| Crystal | Space group | Case | Theory | Result | experimental value |
|---|---|---|---|---|---|
| YNb3O6 | P6_322, no. 182 | - | DFT-r2SCAN | electronic contribution to the dielectric constant 8.31; lowest zone-centre optical mode frequency 76 1/cm; maximum phonon frequency ω_max at Γ (with NAC) 716 1/cm | - |
| Ba3Ta4O12 | Im-3m, no. 229 | - | DFT-r2SCAN | volume 13.9 Å³ per atom | - |
| Ti3O4 | C2/m, no. 12 | - | r2SCAN+U | density ρ 4.51 g/cm³; E_hull (compound itself excluded from the hull) 47 meV atom⁻¹ | - |
| CuGaSi2As4 | I-4, no. 82 | - | DFT-HSE06 | electron complexity factor (HSE06) 2; m_e* (HSE06, lightest direction) 0.17 m₀; maximum eigenvalue of the electron effective mass tensor at the HSE06 level 0.18 m₀; minimum vertical separation between the two lowest conduction bands near the CBM (HSE06) 0.80 eV; assured n-type complexity factor calculated with the HSE06 hybrid functional 2; assured electron density-of-states effective mass (HSE06) 0.28 m₀ | - |
| ZnNi17Se2O24 | R-3m, no. 166 | temperature: 300 | Boltzmann equation in PET-OMat, on a structure that the potential relaxed and DFT didn't | ratio of coherences' conductivity κ_C to total lattice thermal conductivity at 300 K (Boltzmann equation, machine-learned force field) 7.97 %; τ_4ph⁻¹/τ_tot⁻¹ for heat-carrying phonons at T = 300 K (machine-learned potential, Boltzmann equation) 2.6 %; Λ_50 at 300 K (phonon BTE, MLIP) 52.5 nm; a-axis lattice thermal conductivity at 300 K (BTE, machine-learned potential) 6.98 W/m·K; κ_lat along the b axis at 300 K from the phonon Boltzmann equation with a machine-learned potential 6.98 W/m·K; κ_L along c at 300 K (MLIP-BTE) 3.61 W/m·K | - |
| Ti3TaO8 | P-4m2, no. 115 | - | DFT-r2SCAN | modulus of rigidity 62 GPa; elastic modulus 168 GPa | - |
| Mn2Al15C8 | P2/c, no. 13 | - | DFT-r2SCAN | density ρ 3.24 g/cm³; E_hull (compound itself excluded from the hull) 76 meV atom⁻¹; E_coh 5.00 eV/atom; D(E_F) 0.10 per eV per atom | - |
| rhombohedral CaC6 | - | - | DFT-r2SCAN | incompressibility 170 GPa | bulk modulus 119 GPa (rhombohedral, 300 K, synchrotron x-ray diffraction in diamond-anvil cell) |